According to PET-MAD-S 1.6 (machine-learned potential), ordered LiCl₀.₅Br₀.₅ (#156) has an average volume per atom of 22.7 Å^3/atom.
At the SevenNet-l3i5 (machine-learned potential) level, ordered Hf₀.₅Zr₀.₅O₂ (#4) shows an average volume per atom of 12.0 Å^3/atom.
At the GGA-PBEsol level, SnGeSi₅C₅ (#8) shows an average volume per atom of 16.8 Å^3/atom.
When AgSbTe2 (P4/mmm) is measured, the volume is 27.91 Å³/atom (293 K, diffraction). At the revPBE+D3(BJ) level, silver antimony telluride (#166) shows an average volume per atom of 26.9 Å^3/atom.
At the GGA-PBE level, In2Ga2Sb3P (R3m) shows an average volume per atom of 30.9 Å^3/atom.
According to PET-OMat-S (machine-learned potential), MnFeCo (#156) has an average volume per atom of 10.3 Å^3/atom.
According to GGA-PBE, Li₅Zn (#189) has an average volume per atom of 17.4 Å^3/atom.
According to PET-MAD-S 1.6 (machine-learned potential), PdCu₅ (#12) has an average volume per atom of 12.2 Å^3/atom.
At the LDA+U level, Ag₂TiWO₆ (#146) (remark: doubtful) shows an average volume per atom of 11.1 Å^3/atom.
At the MACE-MPA-0+D3(BJ) (machine-learned potential) level, MgCdZnTe3 (P63mc) shows an average volume per atom of 32.4 Å^3/atom.
At the SevenNet-l3i5 (machine-learned potential) level, wurtzite AlP (P63mc) shows an average volume per atom of 20.9 Å^3/atom.
At the LDA level, MgCdS2 (P3m1) shows an average volume per atom of 22.9 Å^3/atom.